First-principles data

palladium platinum sulfide (PdPtS₂) (space group Pmna), T/K = 600 by r²SCAN => intragrain lattice thermal conductivity along a for a grain size of 100 nm 10 W/m·K, intragranular κ_lat along the b axis (grain size 100 nm) 9.1 W/m·K, lattice thermal conductivity κ_L of an individual 100 nm crystallite along the c axis 10 W/m·K
lanthanum yttrium scandium oxide (LaY₃Sc₄O₁₂) (space group Pm) by r²SCAN => elastic constant C44 103 GPa, elastic constant C55 84.5 GPa, elastic constant C66 83.5 GPa, elastic constant C15 8.4 GPa, elastic constant C25 -1.9 GPa, elastic constant C35 2.2 GPa
lacroixite (NaAl(PO₄)F) by r²SCAN => formation energy per atom -2.9 eV per atom
SrMgAsF (space group P4/nmm), T/K = 600 by r²SCAN => v_median of heat carriers along the axis of smallest κ 2.1 km s⁻¹, median lifetime of heat-carrying phonons along the direction of lowest thermal conductivity 14 ps
ScAs₃S₆ (space group P2₁/m), p-type transport by r²SCAN + SOC (remark: The undoped crystal's own electrons and holes change the coefficient by 10 μV/K or more up to 10¹⁸ per cm³ at 600 K and up to 10¹⁹ at 900 K, and the second set's often at heavier doping and lower temperature too. Those values, of which some even have their sign reversed, hang on the gap, and on giving electrons and holes the same relaxation time. r2SCAN usually makes a gap too narrow. HSE06 gives these bands a gap of 1.25 eV) => S at carrier concentration 1e+18 cm⁻³ and T = 600 K 602 μV K⁻¹, S at carrier concentration 1e+19 cm⁻³ and T = 600 K 422 μV K⁻¹, S at carrier concentration 1e+20 cm⁻³ and T = 600 K 224 μV K⁻¹, S at carrier concentration 1e+21 cm⁻³ and T = 600 K 29 μV K⁻¹
gallium sulfide (GaS) (space group R3̄m), negative charge carriers (e⁻) by HSE06 + SOC => maximum PF/τ at 600 K with a Seebeck coefficient of at least 100 μV/K in magnitude 40 ×10¹⁰ W/(m K² s)
Sc₈C₃N (space group R3̄m) by r²SCAN => TCR at room temperature 0.45 % per K, resistivity ρ at T = 77 K 2.0 μΩ cm, 8 nm wire resistivity at room temperature along the best of three axes 41 μΩ cm, 300 K current-weighted mean free path of conduction electrons 9.9 nm, Drude scattering time τ at room temperature 32 fs, Wiedemann–Franz estimate of κ_e at room temperature 25 W/m·K
indium gallium telluride (In₃GaTe₄) (space group I4̄2m) by r²SCAN+rVV10 => density of states at the Fermi level with spin-orbit coupling 0.03 per eV per atom
Cu2CdSiTeS3 (space group Cm) by r²SCAN (remark: signs depend on the cell's orientation) => electronic contribution to the electro-optic coefficient r51 -1.90 pm/V, electronic contribution to the electro-optic coefficient r13 -1.89 pm/V, electronic contribution to the electro-optic coefficient r11 -1.15 pm/V, electronic contribution to the electro-optic coefficient r31 -0.82 pm/V, electronic contribution to the electro-optic coefficient r53 -0.83 pm/V, electronic contribution to the electro-optic coefficient r33 -1.14 pm/V
PbFeP₂O₇ (space group P2₁/c), T/K = 600 by r²SCAN+U => intragrain lattice thermal conductivity along a for a grain size of 100 nm 0.78 W/m·K, intragranular κ_lat along the b axis (grain size 100 nm) 1.1 W/m·K, lattice thermal conductivity κ_L of an individual 100 nm crystallite along the c axis 0.74 W/m·K
rubidium silver gallium fluoride (Rb₂AgGaF₆) (space group Fm3̄m) by r²SCAN => F_vib(50 K) 37 meV per atom, F_vib(100 K) 32 meV per atom, F_vib(200 K) 11 meV per atom, F_vib(298 K) -19 meV per atom, F_vib(600 K) -155 meV per atom, F_vib(1000 K) -392 meV per atom
strontium aluminum oxide (SrAl₂O₄) (space group C2) by r²SCAN => computed E_g^dir 5.02 eV; vs observed: SrAl2O4 (P21): band gap 6.5 eV